Computed values

Within HSEsol, Ag2 Hg1 Si1 Te4 (space group I-4, no. 82) is found to have a volume of 30.5 Å³/atom.
FeIrO4 (space group P2/c) was studied in r2SCAN+U, where its volume equals 10.4 Å³/atom.
When Na2TeO3 (P21/c) is measured, the volume is 14.67 Å³/atom (diffraction). Na2TeO3 (sodium tellurate(IV)) (space group P21/c, no. 14) was studied in DFT-r2SCAN, where its volume equals 14.4 Å³/atom.
Rb3 S1 Se2 (space group P-62m, no. 189) was studied in DFT-r2SCAN, where its volume equals 37.8 Å³/atom.
Co1 O8 Ta2 Zn2 (space group C2/c, no. 15) was studied in DFT-r2SCAN, where its volume equals 11.2 Å³/atom.
B6 Ce4 Fe3 (space group R-3m, no. 166) was studied in DFT-r2SCAN, where its volume equals 13.8 Å³/atom.
Mg6N3I2Br (space group P-3m1) was studied in DFT-r2SCAN, where its volume equals 16.8 Å³/atom.
Measurements on Nd3GaO6 (Cmc21) find a volume of 14.77 Å³/atom (diffraction). Within r2SCANh, Nd3GaO6 (space group Cmc21) is found to have a volume of 14.9 Å³/atom.
Within r2SCAN+rVV10, ordered In0.125Ga0.875Sb (space group F-43m, no. 216) is found to have a volume of 29.2 Å³/atom.
RbSb5S8 (space group Cm) was studied in r2SCAN+rVV10, where its volume equals 26.8 Å³/atom.
Al1 Ga1 S3 (space group Cc, no. 9) was studied in r2SCAN+rVV10, where its volume equals 21.4 Å³/atom.
Within DFT-HSE06, InSI (space group P21/c) is found to have a volume of 38.4 Å³/atom.
ThMg (space group P4/nmm) was studied in DFT-r2SCAN, where its volume equals 28.2 Å³/atom.
Ag7 Pt5 (space group Pm, no. 6) was studied in r2SCAN+D4, where its volume equals 16.1 Å³/atom.
Within DFT-r2SCAN, Bi2 Ca1 Te4 (space group R-3m, no. 166) is found to have a volume of 35.7 Å³/atom.
Within r2SCAN+rVV10, Sc3BiO (space group Pm-3m) is found to have a volume of 18.0 Å³/atom.
Within r2SCAN+rVV10, ZnTeO4 (space group P2/c) is found to have a volume of 11.0 Å³/atom.
Within DFT-r2SCAN, Ag5 Mg1 (space group P-62m, no. 189) is found to have a volume of 17.4 Å³/atom.
Within DFT-r2SCAN, C3 N4 Zr8 (space group C2/m, no. 12) is found to have a volume of 13.3 Å³/atom.
Within DFT-r2SCAN, Co2 Si3 (space group P-3m1, no. 164) is found to have a volume of 11.6 Å³/atom.
When Ag1 Se1 Tl1 (Pnma) is measured, the volume is 25.11 Å³/atom (diffraction). Ag1 Se1 Tl1 (space group Pnma, no. 62) was studied in r2SCAN+rVV10, where its volume equals 24.1 Å³/atom.
When Ti2O3 (R-3c) is measured, the volume is 10.53 Å³/atom (diffraction). Th2S3-type dititanium trioxide was studied in DFT-HSE06, where its volume equals 8.9 Å³/atom.
BaAuSn (space group Imm2) was studied in DFT-r2SCAN, where its volume equals 29.4 Å³/atom.
In the lab, Ba2ZnWO6 (Fm-3m) shows a volume of 13.37 Å³/atom (diffraction). Within DFT-HSE06, Ba2ZnWO6 (space group Fm-3m) is found to have a volume of 13.4 Å³/atom.
In4SbP3 (space group P-43m) was studied in r2SCAN+rVV10, where its volume equals 27.6 Å³/atom.
In experiments on N2 Te1 Th2 (I4/mmm), the volume is 21.81 Å³/atom (diffraction). N2 Te1 Th2 (space group I4/mmm, no. 139) was studied in rev-vdW-DF2, where its volume equals 21.8 Å³/atom.
Within r2SCAN+rVV10, Sr3MgTa2O9 (strontium magnesium tantalate) (space group P-3m1, no. 164) is found to have a volume of 12.7 Å³/atom.
Within DFT-r2SCAN, Fe2 Ni3 (space group C2/m, no. 12) is found to have a volume of 11.1 Å³/atom.
Within r2SCAN+rVV10, Se9 Ta2 (space group P-1, no. 2) is found to have a volume of 25.8 Å³/atom.
Experimentally, AgAlS2 (P3m1) has a volume of 18.14 Å³/atom (diffraction). Within r2SCAN+rVV10, AgAlS2 (space group P3m1) is found to have a volume of 18.1 Å³/atom.
Ni2 Rh1 (space group Immm, no. 71) was studied in DFT-r2SCAN, where its volume equals 11.8 Å³/atom.
Within DFT-r2SCAN, Sc2GeS (space group R-3m) is found to have a volume of 19.5 Å³/atom.